Computed values

crystal, symmetry, system, functional, remark, result, experiment
Ta2WTi2C5, P3m1, -, PBEsol, without LO-TO splitting, highest zone-center phonon 707 cm-1, -
BaMgAl2Ga, F222, -, r2SCAN, -, mean distance from Al to its 4 nearest neighbours 2.763 Å, -
MgCdSi₂P₄, "I4̄, tetragonal", -, PBEsol, -, formation energy -0.31 eV/atom, -
NbO, Pm-3m, -0.5% uniaxial strain along [111], LDA, -, "density of states within about 0.2 eV of the Fermi level 0.394 states/eV per atom; energy relative to the unstrained cell 0.304 meV/atom; uniaxial stress, positive in tension -1.488 GPa", -
Al₆As₅Sb, "C222, orthorhombic", -, PBEsol, -, volume 23.9 Å³/atom, -
Cs3La3S3Te2Se, Cm, -, r2SCAN+SOC, -, formation energy -2.02 eV/atom, -
TaNbAsSb, "Imm2, orthorhombic", -, optPBE-vdW, -, volume 19.9 Å³/atom, -
LiNa2AgI4, I-42m, -, r2SCAN, -, mean electronic relative permittivity 3.035; long-wavelength refractive index (mean over directions) 1.742; birefringence (extraordinary less ordinary index) -0.029, -
Ni₉Cu₂Ag, "C2/m, monoclinic", -, LDA, -, density of states within about 0.4 eV of the Fermi level 1.394 states/eV per atom; spin polarisation near the Fermi level -50.43 %; largest spin moment on one atom 0.623 μB, -
MgGa₂PbN₄, "I4̄2m, tetragonal", -, PBEsol, without LO-TO splitting, highest zone-center phonon 596 cm-1, -
NaAuSrSe2, P2/c, -, r2SCAN, -, volume 27.5 Å³/atom, -
CsLiZnO2, P3m1, -, MACE-MPA-0 (machine-learned potential), -, bulk modulus 59 GPa, -
Ti3Zn2Al, Cmmm, -, PBEsol+DMFT, -, largest lasting moment of a d shell in the paramagnet 0.427 μB; largest instantaneous moment of a d shell 1.737 μB; mass enhancement of the quasiparticles 1.474, -
MoGeO₂, "R3̄m, rhombohedral", -, r2SCAN, without LO-TO splitting, highest zone-center phonon 595 cm-1, -
ZrSn3S8, R-3m, -, r2SCAN+rVV10, -, electron effective mass 0.44 m_e, -
Zr₄Si₂CN, "P3̄m1, trigonal", -, PBEsol, -, density 6.008 g/cm³; mean distance to the nearest neighbour 2.406 Å; lattice constant a 3.253 Å; lattice constant c 13.48 Å; mean distance from the Zr site to its 3 nearest neighbours 2.270 Å, -
Cs2Li3I5, C2/m, -, LDA, doubtful: it includes the strain energy of another functional's geometry, formation energy -1.65 eV/atom, -
NbAl, "Fd3̄m, cubic", -, HSE06, without LO-TO splitting, highest zone-center phonon 307 cm-1, -
zircon ScVO₄, -, -, optB88-vdW, without LO-TO splitting, highest zone-center phonon 911 cm-1, "highest zone-centre phonon = 914.2 cm⁻¹ (powder, Raman)"
ordered Sn₀.₆Ge₀.₄S₂, "P3̄m1, trigonal", -0.8% biaxial strain parallel to (0001), DSH, -, computed band gap 1.82 eV, -
CaAlInO₄, "P2₁/m, monoclinic", -, optB86b-vdW, doubtful, hole mass (harmonic mean over directions) 2.320 m_e, -
InAlTe2, C2/m, -, HSE06, -, density of states within about 0.4 eV of the Fermi level 0.151 states/eV per atom, -
Fr₂NaAlF₆, "Fm3̄m, cubic", -, r2SCAN, doubtful, hole mass (harmonic mean over directions) 3.189 m_e, -
Sn₂Hg₂ZnS₅, "R3m, rhombohedral", -, HISS+SOC, -, computed band gap 0.76 eV, -
ordered Rb₂S₀.₅Se₀.₅, "P4/mmm, tetragonal", -, evGW@r2SCAN, -, computed smallest direct gap 4.174 eV, -
MgTiPtCu, "F4̄3m, cubic", -, r2SCAN+SOC, -, computed band gap 0.00 eV, -
CsGeTlCl₆, "P312, trigonal", -, PBEsol, -, bulk modulus 14 GPa, -
VSn₂S₃Se₃, "R3, rhombohedral", -1.2% biaxial strain parallel to (0001), MS-PBEl, -, density of states within about 0.2 eV of the Fermi level 0.280 states/eV per atom, -
SrAg₂Ga, "R3̄m, rhombohedral", uniaxial [11̄00] strain of +0.8%, PBEsol, -, lowest optical phonon at the zone centre (negative if imaginary) 46.33 cm⁻¹, -
In₂Ga₂As₃Sb, "Cmm2, orthorhombic", -, HSE06, -, volume 27.1 Å³/atom, -
ScInNb₂S₈, "P2, monoclinic", -, r2SCAN+D3(BJ)-ATM, doubtful: the cell and its end members may not have kept one structure, energy of mixing from ScNbS4 and InNbS4 in the P2/c structure 5.474 meV/atom, -
Y₂AlSi₃, "Imm2, orthorhombic", -, PBEsol, -, resistivity at 300 K 32.0 μΩ cm, -